Computed values

We ran r²SCAN on As1 C1 Ti2 [P6$_3$/mmc] and found that its average volume per atom is 13.3 Å3/atom.
When Ti6Ga2O [P-3m1] is calculated with LDA, the average volume per atom is 13.9 Å3/atom.
We ran PET-OMat-S (machine-learned potential) on Br6 Na2 Pb1 Sr1 [R3] and found that its average volume per atom is 34.9 Å3/atom.
We ran optPBE-vdW on H1 I2 K1 [R$\bar{3}$m] and found that its average volume per atom is 45.3 Å3/atom.
When Hf3 O8 Sn1 [Immm] is calculated with r²SCAN, the average volume per atom is 12.5 Å3/atom.
We ran r²SCAN on Ge1 N4 Si1 Zn2 [I$\bar{4}$2m] (-2% uniaxial strain along [001]) and found that its average volume per atom is 10.7 Å3/atom.
We ran LDA on Ag2 Cd1 Se4 [I4$_1$/a] (remark: doubtful: the cell's symmetry or starting geometry may have kept it from a lower structure) and found that its average volume per atom is 21.7 Å3/atom.
We ran GAM on As1 Ba2 F2 Sb1 Zn2 [P4mm] and found that its average volume per atom is 24.4 Å3/atom.
When Al2 In1 O6 Sc1 [P$\bar{3}$m1] (at 12 GPa) is calculated with rMS-RPBEl, the average volume per atom is 10.4 Å3/atom.
When In4Sb3Bi [Amm2] is calculated with r²SCAN, the average volume per atom is 36.1 Å3/atom.
We ran PET-OMAD-S (machine-learned potential) on Na2HgSiS4 [I-42m] and found that its average volume per atom is 24.1 Å3/atom.
We ran SevenNet-0 (machine-learned potential) on Ag1 Au1 Ba2 Sb2 [Pc] (+0.5% uniaxial strain along [100]) and found that its average volume per atom is 32.8 Å3/atom.
We ran rev-vdW-DF2 on 1T-HfSe$_2$ [P$\bar{3}$m1] (-1% uniaxial strain along [11-20]) and found that its average volume per atom is 24.7 Å3/atom.
When O4 Sn1 Zr1 [I4$_1$md] is calculated with MS1, the average volume per atom is 12.7 Å3/atom.
We ran HSE06 on Ca1 F6 Hf1 [C2/m] and found that its average volume per atom is 19.4 Å3/atom.
When Bi1 In2 Pt4 Sb1 Ti4 [I$\bar{4}$] (+3% uniaxial strain along [110]) is calculated with PBEsol, the average volume per atom is 20.0 Å3/atom.
We ran PET-OMAD-S (machine-learned potential) on B4 Mo1 [P6$_3$/mmc] and found that its average volume per atom is 8.1 Å3/atom.
When Bi1 Ga1 O6 Se1 [P312] is calculated with PET-OMat-S (machine-learned potential), the average volume per atom is 12.5 Å3/atom.
We ran HSEsol on ordered Hf$_5$Zn$_{0.5}$Cd$_{0.5}$ [I4/mmm] and found that its average volume per atom is 21.3 Å3/atom.
We ran PBEsol on HgCd4SeTe4 [R3m] and found that its average volume per atom is 33.0 Å3/atom.
We ran PBEsol on Cu2 S4 Sn1 Zn1 [I$\bar{4}$2m] (-1.5% uniaxial strain along [100]) and found that its average volume per atom is 19.3 Å3/atom. As measured, unstrained Cu2 S4 Sn1 Zn1 (I-4) has a volume of 20.02 Å³/atom (293 K, diffraction).
When Be1 Cd1 S1 Se1 [P3m1] is calculated with PET-OMat-S (machine-learned potential), the average volume per atom is 21.6 Å3/atom.
We ran PBEsol on Nb1 Pd1 Si1 [P$\bar{6}$2m] and found that its average volume per atom is 14.9 Å3/atom.
We ran LDA on Mg1 Pt2 Y1 [Fm$\bar{3}$m] and found that its average volume per atom is 17.9 Å3/atom.
When Hf1 N6 Ta2 Zr3 [P$\bar{6}$m2] is calculated with PBEsol, the average volume per atom is 11.2 Å3/atom.
We ran PBEsol+D3(BJ) on Al2 Ca1 S4 [R$\bar{3}$m] and found that its average volume per atom is 21.0 Å3/atom.
When B2 Ge1 O6 Pb1 [R$\bar{3}$] is calculated with PBEsol, the average volume per atom is 11.0 Å3/atom.
We ran PBEsol on Ca1 Ga2 Zn1 [Cmcm] and found that its average volume per atom is 18.8 Å3/atom.
When ordered Sn$_{0.75}$Ge$_{0.25}$Se [Pm] (-1.5% uniaxial strain along [010]) is calculated with rVV10, the average volume per atom is 27.8 Å3/atom.
When CsRbAuBr [F-43m] is calculated with r²SCAN, the average volume per atom is 37.9 Å3/atom.
When C4 Hf2 Nb1 Si1 [P3m1] is calculated with PBEsol, the average volume per atom is 13.8 Å3/atom.
When Cu1 Si1 Sr1 [P4/nmm] is calculated with MACE-MPA-0 (machine-learned potential), the average volume per atom is 22.3 Å3/atom.